First-principles data

TiCu [P4/nmm], -4.5% biaxial strain in the (001) plane by LDA -> density of states within about 0.2 eV of the Fermi level 0.552 states/eV per atom, mean Fermi velocity 4.411 10⁵ m/s, energy relative to the unstrained cell 29.42 meV/atom, mean in-plane stress, positive in tension -6.839 GPa
LiLa₄CrO₈ [Cmmm] by PBE+U -> formation energy -3.40 eV/atom
GaBP₂ [P4̄m2] by GW (G0W0 from PBEsol) -> calculated smallest direct gap 1.416 eV
Bi₂SbS₃ [P3̄m1], at 0.5 GPa by PBE (remark: doubtful) -> density of states at the Fermi level 0.587 states/eV per atom
NbPBr [P6̄m2] by LDA (remark: doubtful) -> density of states within about 0.2 eV of the Fermi level 0.421 states/eV per atom
WTiSi2 [P-6m2] by SCAN -> volume 14.7 Å³/atom
Ta₄NbVN₆ [P6̄], at 5 GPa by r2SCAN -> lattice constant a 5.145 Å, lattice constant c 5.720 Å, density 12.05 g/cm³, mean distance to the nearest neighbour 2.060 Å, shortest distance from V to its first shell of neighbours 2.112 Å, longest distance from V to its first shell of neighbours 2.112 Å
TiCoNi2Al2 [Amm2], at 12 GPa by r2SCAN -> density of states within about 0.2 eV of the Fermi level 0.587 states/eV per atom
Re₂S₄Cl₅ [P1] by rev-vdW-DF2 -> magnetic moment 0.09 μB/atom
WPBr [P-6m2] by MACE-MPA-0 (machine-learned potential) (remark: doubtful: it includes the strain energy of another functional's geometry) -> formation energy 0.11 eV/atom
ordered WS₁.₂₅Se₀.₇₅ [Cm], +3% biaxial strain in the (100) plane by GFN1-xTB (tight binding) -> calculated band gap 1.41 eV
NaFeN [P6₃mc], -0.5% biaxial strain in the (10-10) plane by GW (G0W0 from LDA) -> calculated band gap 0.51 eV
moschelite (HgI) by GW (G0W0 from PBE) -> calculated band gap 2.38 eV [expt.: band gap 2.37 eV (at 300 K, by optical absorption, on a single crystal)]
NbW3Se8 [P-6m2] by r2SCAN (remark: doubtful: it includes the strain energy of another functional's geometry) -> formation energy -0.67 eV/atom
Rh by r2SCAN -> density of states within about 0.2 eV of the Fermi level 1.247 states/eV per atom, mean Fermi velocity 6.344 10⁵ m/s, shear modulus (Hill average) 164.3 GPa, Young's modulus (Hill average) 412.8 GPa, elastic constant C11 449.2 GPa, elastic constant C12 199.3 GPa [expt.: shear modulus 147 GPa (fcc), Young's modulus 386 GPa (fcc), C11 413 GPa (fcc, 300 K), C12 194 GPa (single crystal)]
CaY6Au [P-6m2] by PET-OMAD-S (machine-learned potential) -> volume 28.4 Å³/atom
Na₄Mg₂SeS₃ [Fmm2] by PBEsol -> lattice constant a 8.845 Å, lattice constant b 8.870 Å, lattice constant c 12.90 Å, density 2.072 g/cm³, mean distance to the nearest neighbour 2.638 Å, shortest distance from Mg to its first shell of neighbours 2.554 Å
ScTaO4 [P21], +1.5% biaxial strain in the (100) plane by PBEsol -> calculated band gap 3.11 eV
Lu₂FeCoC₂ [Pmmm] by PBEsol -> lowest optical phonon at the zone centre (negative if imaginary) 100.1 cm⁻¹
ordered Mg₀.₅Zn₀.₅O [P3m1], +3% biaxial strain in the (0001) plane by PBE0@PBE -> calculated smallest direct gap 4.105 eV [expt.: Mg0.5Zn0.5O (alloy, P63mc): band gap 4.5 eV (film)]
TiGe3O6 [P4/mmm] by RPBE -> calculated band gap 1.96 eV
Cu₂WS₂Se₂, ultrathin sheet, +1.6% biaxial strain in its plane by SevenNet-l3i5 (machine-learned potential) -> energy relative to the unstrained cell 2.805 meV/atom, mean in-plane stress, positive in tension 0.618 N/m
MgCd₂Zn₃Se₆ [P31m] by LDA -> calculated smallest direct gap 0.995 eV
InGaAsBi [Cm], on the lattice of InGaAsSb by WC (remark: doubtful) -> density of states within about 0.2 eV of the Fermi level 0.051 states/eV per atom